* delafossite CuInO2 (R-3m), +1% biaxial strain in the (10-10) plane: DFT (LDA) average volume per atom 13.5 Å³ per atom; vs experiment: unstrained CuInO2 (R-3m): volume 13.60 Å³/atom (diffraction)
* Al3 As1 P1 Sb1 (Cm, #8), under biaxial strain of +1.5% in the (001) plane: DFT-PBE strain-induced change in total energy 4.068 meV per atom, average in-plane stress (σxx + σyy)/2 (tensile > 0) 1.735 GPa
* Al8 Cu6 Ir1 Ru1 (Cmmm, #65), under uniaxial strain of +1% in the [100] direction: MACE-MPA-0 (machine-learned potential) average volume per atom 13.3 Å³ per atom
* Al2 Mg1 Nb1 O6 (R32, #155): DFT-PBEsol density of states within about 0.2 eV of the Fermi energy 0.475 states/eV per atom
* C2 Sc1 V1 (R-3m, #166), under biaxial strain of +2.4% in the (10-10) plane: PET-OMat-S (machine-learned potential) strain-induced change in total energy 16.38 meV per atom, average in-plane stress (σxx + σyy)/2 (tensile > 0) 10.03 GPa
* ordered HgTe0.5S0.5 (P-4m2, #115), lattice fixed to that of Cd2TeS: PET-OMAD-S (machine-learned potential) (remark: without LO-TO splitting) ω_max(Γ) 216 1/cm
* NiAs-type CrSb (P63/mmc), spins alternating (0001) planes: SCAN (remark: doubtful: it includes the strain energy of another functional's geometry) E − E(FM start) -104.0 meV per Cr atom
* Ni6SbSe2 (I4mm): MACE-MPA-0 (machine-learned potential) (remark: without LO-TO splitting) ω_max(Γ) 254 1/cm
* ordered Mg0.25Cd0.25Zn0.5O (P-42m, #111): DFT-PBE average volume per atom 13.3 Å³ per atom
* MnVTe4 (P-6m2): rev-vdW-DF2 calculated band gap Eg 0.00 eV
* Mo1 N2 Zr1 (P-3m1, #164), ordered P-3m1 structure with 62% unlike-atom pairs: optB88-vdW (remark: doubtful: it includes the strain energy of another functional's geometry) total energy with respect to the P-3m1 configuration with 25% unlike-atom pairs -45.88 meV per atom
* P2 Sn3 (Pn-3m, #224): hybrid DFT (HSE06) calculated band gap Eg 0.00 eV
* B3 V17 Y2 (R-3m, #166): DFT-PBE ΔHf 0.03 eV atom⁻¹
* Si3C (P3m1), +1.6% biaxial strain in the (0001) plane: Tersoff (force field) strain-induced change in total energy 0.509 meV per atom, average in-plane stress (σxx + σyy)/2 (tensile > 0) 1.165 GPa
* In1 N2 O1 Ta1 (C2/m, #12), external pressure of 12 GPa: rVV10 calculated direct band gap 0.735 eV
* Cd2SeTe (Pmn21): PBEsol+D3 calculated direct band gap 0.520 eV